## wurtzite magnesium telluride
DFT (PBE) results
lattice constant a: 4.609 Å
lattice constant c: 7.498 Å
density: 3.657 g/cm³
mean distance to the nearest neighbour: 2.818 Å
mean distance from Mg to its 4 nearest neighbours: 2.819 Å
experiment: a = 4.54, c = 7.39 Å (wurtzite, 298 K), density 3.86 g/cm³ (hexagonal)

## BiInSb₂Te₆ in Cm, nanosheet, 2 monolayers
PBE+D3(BJ) results
computed band gap: 0.32 eV

## rock-salt indium phosphide in Fm-3m
revPBE results
formation energy: 0.02 eV/atom
experiment: InP (F-43m): formation enthalpy -22.3 kcal/mol (298 K)

## marcasite-type iron diphosphide in Pnnm, (010) slab, slab thickness = 16.9 Å
DFT (r2SCAN) results
remark: doubtful
mean distance to the nearest neighbour: 2.212 Å
distance between the film's outermost nuclei: 15.66 Å
shortest distance between two atoms: 2.131 Å

## wurtzite aluminum nitride in P6₃mc, (10-10) slab, slab thickness = 10.8 Å
DFT (r2SCAN) results
ionization potential: 5.80 eV
experiment: AlN (P63mc): ionisation energy 9.5 eV (air-exposed epitaxial film, unchanged after sputter and anneal, synchrotron ARUPS)

## VSiC₂ in P3m1, (11-20) slab, slab thickness = 6.2 Å
DFT (PBE) results
computed band gap: 0.00 eV

## In₂B₂AlSb₅ in C222₁
PET-OMat-S (machine-learned potential) results
formation energy: 0.25 eV/atom

## RbBiO₃ in Pm-3m
DFT (PBEsol) results
density of states within about 0.4 eV of the Fermi level: 0.318 states/eV per atom
shear modulus (Hill average): 71.72 GPa
Young's modulus (Hill average): 169.8 GPa
elastic constant C11: 226.3 GPa
elastic constant C12: 21.16 GPa
elastic constant C44: 56.26 GPa

## rock-salt indium monoselenide
DFT (PBE) results
lattice constant a: 5.921 Å
density: 6.201 g/cm³
mean distance to the nearest neighbour: 2.961 Å
mean distance from Se to its 6 nearest neighbours: 2.961 Å
experiment: InSe (rhombohedral, R3m): density 5.59 g/cm³

## ordered Sn₀.₅Ge₀.₅O₂ in P-42₁m, (100) slab, slab thickness = 4.6 Å
DFT (PBE) results
remark: doubtful: it includes the strain energy of another functional's geometry
surface energy: 0.69 J/m2

## alpha-CsCl in Pm-3m, (110) surface, 11.5 Å film
DFT (LDA) results
ionization potential: 5.52 eV
experiment: CsCl (Pm-3m): ionisation energy 7.71 eV (photoelectric threshold)

## ReO3-type tungsten trioxide, neutral W vacancy (VW), cell size N_atoms = 32
DFT (LDA) results
net spin moment of the cell: 5.999 μB
largest spin moment on one atom: 0.695 μB

## 2H-tantalum disulfide, nanosheet, 1L
DFT (LDA) results
density of states within about 0.2 eV of the Fermi level: 0.731 states/eV per atom

## Ta₃V₂C₅ in Immm
PET-MAD-S 1.6 (machine-learned potential) results
remark: without LO-TO splitting
highest zone-center phonon: 665 cm-1

## chalcopyrite silver indium telluride, (110) slab, slab thickness = 6.8 Å
DFT (PBE) results
surface energy: 0.23 J/m2

## scheelite-type NaO₄I
DFT (r2SCAN) results
volume: 13.8 Å³/atom
experiment: volume 14.18 Å³/atom (diffraction)

## BaCaNb2O6 in Amm2, neutral O vacancy (6-fold site), 30-atom cell
DFT (PBE) results
mean outward shift of the defect site's first shell of neighbours: -0.001 Å
largest shift of a host atom: 0.133 Å

## Ga2SeTe, sheet
DFT (PBEsol) results
lattice constant a: 3.907 Å
mean distance to the nearest neighbour: 2.505 Å
height between the outermost atoms: 4.894 Å
mean distance from Te to its 3 nearest neighbours: 2.626 Å

## TlPb, (11-20) thin film, film thickness ~10 Å, {110}-oriented with respect to the parent cubic axes, In in place of the outermost Pb
DFT (LDA) results
density of states within about 0.2 eV of the Fermi level: 0.501 states/eV per atom

## L12 MnNi₃, (111) slab, slab thickness = 4.1 Å
DFT (LDA) results
density of states within about 0.2 eV of the Fermi level: 1.199 states/eV per atom
spin polarisation near the Fermi level: -64.62 %
largest spin moment on one atom: 3.940 μB

## ordered AlP₀.₅Sb₀.₅ in R3m, (11-20) slab, slab thickness = 8.3 Å
DFT (r2SCAN) results
electron affinity: 4.14 eV

## Cs₂PbSnBr₄Cl₂ in I4/mmm
DFT (r2SCAN) results
density: 4.191 g/cm³
mean distance to the nearest neighbour: 3.094 Å
lattice constant a: 8.337 Å
lattice constant c: 11.20 Å
mean distance from Br to its 2 nearest neighbours: 2.947 Å
mean distance from Cl to its 2 nearest neighbours: 2.800 Å

## 1T-CrTe2 in P-3m1
rev-vdW-DF2 results
formation energy: -0.15 eV/atom

## Ni₂MnIn in Fm-3m, (110) slab, slab thickness = 4.3 Å
DFT (LDA) results
density of states within about 0.2 eV of the Fermi level: 0.805 states/eV per atom
spin polarisation near the Fermi level: -9.66 %
largest spin moment on one atom: 3.540 μB